PbCdSTe (R3m), pressurized to 1.5 GPa by HSE06 -> volume 26.4 Å3/atom
MgCu<sub>3</sub> (Pmmn) by PBEsol (remark: doubtful) -> RI at 589 nm 0.892
As2AlN3 (Cm) by PBEsol -> crystal density 4.667 g/cm^3, mean nearest-neighbor separation 1.889 Å, a-axis length 11.66 Å, length of lattice vector b 3.043 Å, lattice parameter c 9.071 Å, lattice parameter β (conventional cell) 104.7 degrees
LaPt<sub>4</sub>ZnGa<sub>2</sub> (R-3m) by PET-OMat-S (machine-learned potential) -> formation energy -0.79 eV/atom
C8H6BrN3O2 (P-1), -1.2% biaxial strain in the (001) plane by r²SCAN+D3(BJ) -> direction-averaged hole mass m<sub>h</sub> (harmonic mean) 2.728 mₑ, strain-induced change in total energy 0.327 meV/atom, mean in-plane stress (negative in compression) -0.458 GPa
Co<sub>2</sub>NiAg<sub>3</sub> (P3m1) by PBEsol -> crystal density 10.10 g/cm^3, mean nearest-neighbor separation 2.582 Å, a-axis length 2.681 Å, lattice parameter c 13.21 Å, mean bond length between the Ag site and its 12 nearest neighbours 2.733 Å
tetragonal La2DyAg (I4/mmm) by HSE12 -> calculated energy band gap 0.00 eV
HfTa<sub>3</sub>CN<sub>2</sub> (Imm2) by PET-OMAD-S (machine-learned potential) -> G<sub>VRH</sub> 146.8 GPa, polycrystalline Young's modulus (Hill) 373.2 GPa, VRH Poisson's ratio 0.271, polycrystalline longitudinal elastic wave velocity v<sub>l</sub> 5.591 km s⁻¹, transverse elastic wave velocity in the polycrystal 3.134 km s⁻¹, Debye temperature from elastic constants 452.5 K
rutile SnO<sub>2</sub> (P4<sub>2</sub>/mnm) by PBEsol (remark: doubtful) -> mean electronic dielectric constant ε<sub>∞</sub> 4.655, n<sub>∞</sub> (orientational average) 2.157 [experiment: electronic permittivity 3.9 (rutile), refractive index 2 (mean index)]
C<sub>10</sub>H<sub>6</sub>O<sub>6</sub> (C2/c) by r²SCAN+D3(BJ) -> a-axis length 12.92 Å, length of lattice vector b 6.675 Å, crystal density 1.711 g/cm^3, mean nearest-neighbor separation 1.172 Å, lattice parameter β (conventional cell) 96.78 degrees, longest O–X distance (X = first-shell neighbor) 1.365 Å [experiment: a = 13.226, b = 6.747, c = 10.358 Å (296 K, X-ray diffraction, on the paper's own axes)]
tetragonal Zr2Nb4TaMoGe4 (I4mm) by r2SCAN -> volume 17.6 Å3/atom
Ti<sub>3</sub>FeRh<sub>2</sub> (P4/mmm) by LDA -> formation energy -0.68 eV/atom
C<sub>6</sub>H<sub>28</sub>N<sub>6</sub>S<sub>6</sub>Ge<sub>2</sub> (P-1), at the lattice parameters of C<sub>6</sub>H<sub>28</sub>N<sub>6</sub>S<sub>6</sub>Sn<sub>2</sub> by r2SCAN (remark: doubtful: the cell isn't fully relaxed) -> calculated energy band gap 2.94 eV
AuNi2InSn4 (P-3m1), -1% biaxial strain in the (11-20) plane by PET-MAD-S 1.6 (machine-learned potential) -> volume 20.4 Å3/atom
MoRh4Cu (I422) by PBEsol -> formation energy 0.21 eV/atom
Sc<sub>5</sub>Co<sub>4</sub>Ga (P4/mmm), uniaxial [100] strain of +0.8% by SevenNet-l3i5 (machine-learned potential) -> strain-induced change in total energy 0.311 meV/atom, uniaxial tensile stress (negative in compression) 0.761 GPa
Li10Zn4O9 (P42/nmc) by HSE06 -> volume 9.4 Å3/atom
La<sub>2</sub>IrIn<sub>8</sub> (P4/mmm) by r²SCAN+rVV10 -> calculated energy band gap 0.00 eV
Pd<sub>5</sub>Au (Cmmm) by MACE-MPA-0 (machine-learned potential) -> compression modulus 142 GPa
PbTiO3 (Amm2) by PBEsol -> conduction-band effective mass 0.81 mₑ
HfZr2CrC4 (P1), P1 order by HSE06 (remark: doubtful: it includes the strain energy of another functional's geometry) -> formation energy -0.56 eV/atom
Ir<sub>5</sub>CoAl<sub>4</sub> (P4/mmm) by optB88-vdW+SOC -> net spin moment 0.27 μ_B/atom
B<sub>3</sub>AlP<sub>3</sub>As (Pmm2) by PBEsol -> compression modulus 131 GPa
Nb<sub>4</sub>Ru<sub>4</sub>CN<sub>3</sub> (P-1) by rMS-RPBEl (remark: doubtful: it includes the strain energy of another functional's geometry) -> energy per atom referenced to the I4mm atomic arrangement -6.569 meV/atom